Computed values

Formula; Space group; System; Method; Remark; Result; experiment
hexagonal Ba₃BPO₃; P6₃/mmc; -; DFT (PBEsol); -; volume per atom 22 Å3/atom; volume = 22.13 Å³/atom (diffraction)
monoclinic LiSbTe₂; C2/m; -; DFT (LDA); -; volume per atom 27 Å3/atom; -
cerussite (PbCO3); Pnma; +2% biaxial strain in the (001) plane; r2SCAN+rVV10; -; volume per atom 13 Å3/atom; unstrained PbCO3 (Pnma): volume = 13.50 Å³/atom (diffraction)
alpha-cristobalite silica; -; uniaxial strain ∥ [001]: -1.5%; DFT (PBE); -; volume per atom 15 Å3/atom; unstrained SiO2 (P41212): volume = 14.27 Å³/atom (diffraction)
monoclinic TiSi₃O₈; C2/m; -; DFT (LDA); -; theoretical bandgap 1.6 eV; -
trigonal RhNi₂Fe₃; P3m1; -; PET-OMat-S (machine-learned potential); -; "Voigt–Reuss–Hill shear modulus 53.20 GPa; E_Hill 145.2 GPa; C11 313.5 GPa; C12 141.4 GPa; C13 89.37 GPa; C33 344.6 GPa"; -
rhombohedral MgCoO₂; R-3m; -; DFT (PBE); -; volume per atom 10 Å3/atom; -
1T-niobium ditelluride; P-3m1; biaxially strained by +3% in the (0001) plane; vdW-DF-C09; -; "density of states N(E) averaged over approximately EF ± 0.2 eV 0.731 states/eV per atom; average Fermi velocity 3.909 10⁵ m/s; mean in-plane stress (negative in compression) 3.119 GPa"; -
NiAg2Cu4; I4mm; at 12 GPa; DFT (PBEsol); -; "length of lattice vector a 2.711 Å; c 22.68 Å; mass per unit volume 10.53 g/cm³; mean nearest-neighbor separation 2.454 Å; shortest Ni–neighbor distance in the first coordination shell 2.380 Å; longest Ni bond length in the first coordination shell 2.381 Å"; -
orthorhombic W₂MoSi₆; C222; -; DFT (PBEsol); without LO-TO splitting; highest-frequency Γ mode without LO–TO splitting 421 cm⁻¹; -
GaAl6As6Sb; R3m; -1.5% biaxial strain in the (0001) plane, other dimensions held; DFT (PBE); doubtful: the gap is so narrow that the bands may be inverted; directional harmonic mean hole mass ⟨1/mh*⟩⁻¹ 0.252 m₀; -
FeSi-type ruthenium monosilicide; P2₁3; biaxially strained by +1.5% in the (001) plane; CHGNet 0.3.0 (machine-learned potential); -; volume per atom 13 Å3/atom; -
stannite-type Cu₂FeGeS₄; -; -; DFT (PBEsol); -; formation enthalpy -0.4 eV atom⁻¹; -
hexagonal ZrTaN₂; P-6m2; uniaxial strain ∥ [11-20]: -2.25%; PET-MAD-S 1.6 (machine-learned potential); -; minimum optical phonon frequency ω_min at the Γ point (imaginary modes negative) 155.1 cm⁻¹; -
WReSe4; P21/m; -; DFT (r2SCAN); doubtful: it includes the strain energy of another functional's geometry; formation enthalpy -0.4 eV atom⁻¹; -
rutile vanadium dioxide; P4₂/mnm; -; DFT (r2SCAN); doubtful; volume per atom 10 Å3/atom; volume = 9.77 Å³/atom (diffraction)